First-principles data

When ε-TiO (ε<sub>biax</sub> = +0.75% in the (0001) plane) is calculated with hybrid DFT (HSE06), the volume is 10.2 Å^3/atom. Experiment gives unstrained TiO (Fm-3m) a volume of 9.11 Å³/atom (diffraction).
We ran DFT (r2SCAN) on Nb<sub>16</sub>CuPt (Cmmm, orthorhombic) (ε<sub>biax</sub> = +1.6% in the (010) plane) and found that its volume is 17.7 Å^3/atom.
We ran TPSS on CaMgPH (R-3m) (+1% biaxial strain in the (0001) plane) and found that its volume is 18.9 Å^3/atom.
When GeF<sub>4</sub> (C2/c, monoclinic) is calculated with DFT (LDA), the volume is 12.4 Å^3/atom. As measured, GeF4 (I-43m) has a volume of 16.50 Å³/atom (diffraction).
We ran DFT (r2SCAN) on CrAlF6 (Fm-3m) and found that its volume is 12.7 Å^3/atom.
When Ag5SbSe4 (C2/m) is calculated with DFT (r2SCAN), the volume is 22.3 Å^3/atom.
When Ge<sub>2</sub>Se<sub>3</sub> (R-3, rhombohedral) is calculated with rev-vdW-DF2, the volume is 23.6 Å^3/atom.
We ran DFT (r2SCAN) on ZrV<sub>3</sub>Rh<sub>12</sub> (Im-3m, cubic) and found that its volume is 13.9 Å^3/atom.
We ran DFT (PBEsol) on CaInSn<sub>4</sub> (Immm, orthorhombic) and found that its volume is 26.8 Å^3/atom.
We ran BLYP on TaPtSi (P-62m, hexagonal) and found that its volume is 16.2 Å^3/atom.
When TaNiPt (C2/m, monoclinic) (external pressure of 3 GPa) is calculated with DFT (PBEsol), the volume is 14.3 Å^3/atom.
When TiAu8 (I4/mmm) is calculated with DFT (r2SCAN), the volume is 17.4 Å^3/atom.
When ordered Cs<sub>0.5</sub>Rb<sub>0.5</sub>LaO<sub>2</sub> (P-6m2, hexagonal) (uniaxially strained by -2% along [1-100]) is calculated with SevenNet-l3i5 (machine-learned potential), the volume is 20.7 Å^3/atom.
When TaSn (F-43m) is calculated with DFT (r2SCAN), the volume is 31.1 Å^3/atom.
We ran hybrid DFT (HSE06) on Sr<sub>2</sub>Te<sub>3</sub> (P-1, triclinic) and found that its volume is 37.8 Å^3/atom.
We ran rVV10 on Mo<sub>2</sub>NbSnS<sub>8</sub> (Amm2, orthorhombic) (uniaxially strained by -0.8% along [001]) and found that its volume is 20.4 Å^3/atom.
We ran DFT (r2SCAN) on BeTe (F-43m) (-0.8% biaxial strain in the (111) plane) and found that its volume is 22.3 Å^3/atom.
When ScInTe<sub>3</sub> (Cmc2<sub>1</sub>, orthorhombic) (uniaxially strained by -3% along [100]) is calculated with r²SCAN+D3(BJ), the volume is 32.6 Å^3/atom.
We ran DFT (PBEsol) on LaMnGe (Pmmn) (spins parallel) and found that its volume is 20.5 Å^3/atom.
When CSi<sub>4</sub> (I-4m2, tetragonal) is calculated with DFT (PBEsol), the volume is 15.6 Å^3/atom.
When TlCoF<sub>6</sub> (R-3, rhombohedral) is calculated with DFT (PBEsol), the volume is 13.6 Å^3/atom.
We ran DFT (PBEsol) on Nb<sub>8</sub>Os (I4/mmm, tetragonal) and found that its volume is 16.9 Å^3/atom.
We ran BLYP on CaMnAs (P4/nmm, tetragonal) (external pressure of 4.5 GPa) and found that its volume is 18.8 Å^3/atom.
When Y<sub>4</sub>ScP<sub>5</sub> (I4/m, tetragonal) is calculated with OFR2, the volume is 21.6 Å^3/atom.